DFT-PBE gives W$_{2}$MoO$_{9}$ (Cmmm) (-0.75% uniaxial strain along [010]) a calculated minimum direct energy gap of 1.011 eV.
DFT (LDA) gives BaCdAsF (P4/nmm) (remark: doubtful) an orientationally averaged electronic relative permittivity ε$_{r}$,∞ of 8.625 and a n$_{∞}$ (orientational average) of 2.937.
DFT-PBEsol predicts that NiAs-type manganese monoselenide (P6$_{3}$/mmc) (+3% biaxial strain in the (0001) plane) has a largest local magnetic moment (spin contribution) of 4.107 μB.
TPSS predicts that PbS2O5 (P21/c) (+2% biaxial strain in the (001) plane) has a hole effective mass (harmonic mean over directions) of 1.680 m₀.
DFT-PBEsol gives Rb2Pd3Se4 (Fddd) (-1% uniaxial strain along [010]) an energy relative to the unstrained structure of 0.258 meV/atom and a uniaxial tensile stress (negative in compression) of -0.297 GPa.
DFT-PBE predicts that HfZrWN$_{3}$ (P3m1) has an atomic volume of 11 Å³ per atom.
DFT-PBE predicts that alpha-quartz silicon(IV) oxide (P3$_{1}$21) (+1.5% biaxial strain in the (0001) plane) has a calculated energy gap of 5.5 eV. In the lab, unstrained SiO2 (quartz, P3121) shows a band gap of 9.0 eV (approximate).
DFT-PBEsol predicts that cubic perovskite CsHgF3 (Pm-3m) (+1.2% biaxial strain in the (001) plane) has a lowest zone-centre optic mode frequency (negative when imaginary) of 54.70 1/cm and an orientationally averaged electronic relative permittivity ε$_{r}$,∞ of 3.308.
DFT-PBE gives NiCu (C2/m) (+1.2% shear strain between [001] and [010]) a mean nearest-neighbour distance of 2.479 Å, a shortest bond length from Cu to its first coordination sphere of 2.489 Å and a longest Cu–X distance (X = first-shell neighbor) of 2.566 Å.
rev-vdW-DF2 predicts that Mg$_{2}$SnGeO$_{4}$ (Cm) (-1% uniaxial strain along [100]) has an atomic volume of 13 Å³ per atom.
DFT-PBE predicts that Ti$_{2}$CoNi$_{3}$Si$_{6}$ (Amm2) (+3% uniaxial strain along [001]) has an atomic volume of 14 Å³ per atom.
DFT-r2SCAN predicts that HfTi3NbN5 (I4mm) has a heat of formation of -1.8 eV atom⁻¹.
DFT (LDA) predicts that indium monochloride (InCl) (Cmcm) has a calculated energy gap of 1.1 eV.
TPSS predicts that Zn$_{2}$SSe (Cm) has a calculated energy gap of 1.9 eV.
DFT-PBE gives PbSb2O6-type calcium metaantimonate a crystal density of 5.035 g/cm3, a mean nearest-neighbour distance of 2.066 Å, a cell length a of 5.316 Å, a c of 5.114 Å and a mean bond length between the Ca site and its 6 nearest neighbours of 2.434 Å. As measured, it has a = 5.241, c = 5.022 Å.
DFT-PBEsol gives TiTaGeSi$_{3}$ (C222) an electronic density of states near the Fermi level (within about 0.4 eV) of 0.287 states/eV per atom.